hexagonal CuSe / DFT-r2SCAN / unit-cell parameter a 3.991 Å / cell parameter along the c axis 17.355 Å; vs expt.: a = 3.94, c = 17.25 Å (covellite type (B18))
CaMg2Bi2 [P-3m1, no. 164] / HSE06, corrected for spin-orbit coupling / theoretical Eg (direct) 0.45 eV
rock-salt CaSe [Fm-3m] / r2SCAN-L / unit-cell parameter a 5.910 Å; vs expt.: a = 5.924 Å
Ba2BiFeS5 [Pnma] / r2SCAN0 / unit-cell parameter a 12.230 Å / cell parameter along the b axis 8.928 Å / cell parameter along the c axis 9.007 Å; vs expt.: a = 12.096, b = 8.893, c = 8.824 Å (orthorhombic Pnma, powder, 300 K, synchrotron XRPD Rietveld, on the paper's own axes)